formula & symmetry & system & method & remark & result & observed \\
\hline
γ-CuBr & - & started as I-4m2 & PET-MAD-S 1.6+D3(BJ) (machine-learned potential) & - & volume per atom 22.1 Å3/atom & volume 23.03 Å³/atom (diffraction) \\
Ta3WO8 & Pmmm, no. 47 & +0.8% uniaxial strain along [100] & PBE & - & longest Ta–X distance (X = first-shell neighbor) 2.082 Å; ⟨ε⊥⟩ -0.227 % & - \\
Ta2GeSn & P-6m2, no. 187 & - & PBEsol & - & E_f 1.23 eV per atom & - \\
Ga3AlSb2As2 & Cm & - & PET-MAD-S 1.6 (machine-learned potential) & - & G_VRH 32.74 GPa; Young's modulus (Voigt–Reuss–Hill average) 82.11 GPa & - \\
Co3O4 & Fd-3m, no. 227 & - & PBEsol & - & volume per atom 9.0 Å3/atom & volume 9.43 Å³/atom (296 K, diffraction) \\
TaHf2C3 & Immm, no. 71 & - & PET-OMAD-S (machine-learned potential) & - & bulk modulus K 257 GPa & - \\
Sn2ZnNa6 & C2/m, no. 12 & -0.8% biaxial strain in the (010) plane & r2SCAN & - & longest Zn–X distance (X = first-shell neighbor) 2.558 Å; relative change in the (010) interplanar spacing 0.305 % & - \\
WSeTe & P-6m2, no. 187 & P-6m2 order with 7% unlike pairs & rev-vdW-DF2 & - & volume per atom 22.9 Å3/atom & - \\
BaO & P4/nmm, no. 129 & on the lattice of PbO & HSE06 & - & theoretical E_gap 3.32 eV & unstrained BaO (cubic, Fm-3m): band gap 3.8 eV (300 K) \\
PbTiSe2Te2 & - & nanosheet & MACE-MPA-0 (machine-learned potential) & - & E_f -0.51 eV per atom & - \\
InLaO3 & P3m1, no. 156 & - & PW91 & doubtful: it includes the strain energy of another functional's geometry & E_f -2.35 eV per atom & - \\
Mg14SiBi & Amm2 & - & PBE & - & E_f 0.02 eV per atom & - \\
ScCo3C & Pm-3m & - & PET-OMat-S (machine-learned potential) & - & E_f -0.31 eV per atom & - \\
Mo2SeS3 & - & nanosheet, +2.4% uniaxial strain along a shortest lattice vector, other dimensions held & LDA & - & hole effective mass (harmonic mean over directions) 3.376 m_e & - \\
GeO2 & C2221, no. 20 & - & MACE-MPA-0 (machine-learned potential) & - & volume per atom 17.3 Å3/atom & GeO2 (P42/mnm): volume 9.26 Å³/atom (diffraction) \\
vacancy-ordered double perovskite PtCs2I6 & - & +2.4% biaxial strain in the (001) plane & HSE06@PBE & - & theoretical E_gap 1.27 eV & unstrained PtCs2I6 (Fm-3m): optical gap 1.3 eV (powder, UV-vis-NIR with integrating sphere) \\
Mg2Cl3Br & P3m1, no. 156 & - & PBE+D3(BJ) & - & theoretical E_gap 4.60 eV & - \\
Ni2SeTe & P-3m1 & on the lattice of Cr2SeTe & PBE & doubtful & D(E) averaged from about 0.2 eV below to about 0.2 eV above EF 1.030 states/eV per atom; spin polarization around the Fermi energy 2.15 % & - \\
Ga2Te3 & Cc, no. 9 & - & PET-MAD-S 1.6 (machine-learned potential) & - & volume per atom 32.0 Å3/atom & - \\
zinc-blende TaN & - & - & PW91 & doubtful: it includes the strain energy of another functional's geometry & ΔE (vs. P-62m phase) 495.5 meV atom⁻¹ & - \\
Hg2SnCdSe4 & Pmmm, no. 47 & -4.5% biaxial strain in the (001) plane & PBEsol & - & longest Se–X distance (X = first-shell neighbor) 2.907 Å; relative change in the (001) interplanar spacing 5.317 % & - \\
LiSbTe2 & R-3m & - & vdW-DF-cx & - & volume per atom 27.7 Å3/atom & - \\
Ti8CN3 & C222, no. 21 & at 12 GPa & LDA & - & volume per atom 11.6 Å3/atom & - \\
Cd2CaPbO4 & P4/mmm, no. 123 & - & SevenNet-0 (machine-learned potential) & without LO-TO splitting & highest phonon wavenumber at q = 0 (without LO–TO splitting) 530 cm^-1 & - \\